formula, space group, system, theory, remark, result, expt.
Tc5Si3, Pbam, (0 4 1) facet, r2SCAN, -, surface energy 1.9 J/m^2, -
ErTaO4, P2/c, (010) surface, r2SCAN, -, surface energy 0.8 J/m^2, -
CaPtO2, C2/m, -, r2SCAN, -, crystal density 8.33 g cm⁻³; energy relative to the most stable decomposition products 110 meV/atom; cohesive energy of the solid 5.19 eV per atom, -
Rb4CaO3, Cc, -, r2SCAN, -, high-frequency dielectric constant ε_∞ (r2SCAN) 3.17, -
InSn3As, Pmn21, "gap: HSE06, wavelength: 365, period: 100, width: 30, height: 150", "r2SCAN, with independent particles", -, film n at 365 nm 3.67; 365 nm k value of the film 2.64, -
Cs2NaSn3Sb3, P3m1, "temperature: 600, bands: hse06, carriers: electrons, doping: 19", perturbation theory (r2SCAN), -, high-frequency dielectric constant ε_∞ used in the AMSET calculation 10.4, -
DyWN3, Pna21, -, r2SCAN, -, formation enthalpy -1.2 eV per atom, -
V2Mo2Fe2Si5, Ibam, -, r2SCAN, -, volume 13 Å³ per atom, -
V6CoGa, P4/mmm, -, r2SCAN, -, compression modulus 122 GPa, -
LaTa2O6, P4/mmm, -, r2SCAN, -, magnetic moment 0.0 μB per atom, -
chalcopyrite CuGaS2, I-42d, -, TASK, -, theoretical offset of the lowest direct gap above the band gap from the TASK meta-GGA 0.00 eV, -
PaTa2B3O12, I4_1/amd, -, r2SCAN, -, shear elastic modulus 116 GPa; Young's modulus of elasticity 302 GPa, -
Sr2EuMgSi2O8, P2_1/c, -, r2SCAN, -, shear elastic modulus 63 GPa; Young's modulus of elasticity 159 GPa, -
NaCuAl2Te4, Pc, -, r2SCAN+rVV10, -, formation enthalpy -0.6 eV per atom, -
NaBiSe2, R-3m, -, r2SCAN, without LO-TO splitting, maximum zone-center phonon frequency (no LO-TO splitting) 169 1/cm, -
ScGeO, P4/nmm, -, r2SCAN, -, "300 K resistivity of 8-nm-wide square nanowires from r2SCAN, corrected for spin-orbit interaction where applicable 18.7 μΩ·cm; Drude relaxation time at 300 K (r2SCAN, with any spin-orbit correction) 8.8 fs; resistivity due to phonon scattering at 77 K, calculated with Ziman's formula 1.97 μΩ·cm; plasma frequency (r2SCAN, with any SOC correction) 6.59 eV; phonon-limited TCR at 300 K (r2SCAN, including any SOC correction) 0.364 % per K; resistivity anisotropy ρ_max/ρ_min (r2SCAN, with any spin-orbit correction) 70.63", -
ReRu2Al3Ge2, P4mm, -, r2SCAN, -, crystal density 9.19 g cm⁻³; energy relative to the most stable decomposition products 24 meV/atom; cohesive energy of the solid 5.30 eV per atom; total density of states (TDOS) at E_F 0.11 per eV per atom, -
Al5BO5, R3, -, r2SCAN, -, compression modulus 91 GPa, -
Zn2HfTiN4, Pc, -, PBEsol, -, shear elastic modulus 80 GPa; Young's modulus of elasticity 211 GPa, -
Sb4O4BrF3, Pm, -, r2SCAN+rVV10, -, magnetic moment 0.0 μB per atom, -
rhombohedral LaCuO3, -, -, r2SCAN, -, volume 11 Å³ per atom, volume 11.54 Å³/atom (diffraction)
LaPd2Cd3, P6/mmm, (11-21) facet, PBEsol, -, surface energy 1.0 J/m^2, -
B19 MoIr, -, spin-orbit: if heavy, "the Boltzmann equation for a metal (on r2SCAN's electron-phonon coupling, with PBEsol's spin-orbit correction)", -, "phonon-limited electrical resistivity at 300 K 13.72 μΩ·cm; lowest principal value of ρ_e-ph at 300 K from r2SCAN with any correction for spin-orbit interaction 12.90 μΩ·cm; resistivity anisotropy ρ_max/ρ_min (r2SCAN, with any spin-orbit correction) 1.15; electronic mean free path ℓ at T = 300 K from r²SCAN, with any spin–orbit coupling correction included 6.3 nm; Drude relaxation time at 300 K (r2SCAN, with any spin-orbit correction) 8.6 fs; 300 K resistivity of 8-nm-wide square nanowires from r2SCAN, corrected for spin-orbit interaction where applicable 19.5 μΩ·cm", -
Pt2MoO4, C2/c, -, "phonons alone in r2SCAN, at 300 K", -, electronic mean free path ℓ at T = 300 K calculated with r²SCAN 28.8 nm, -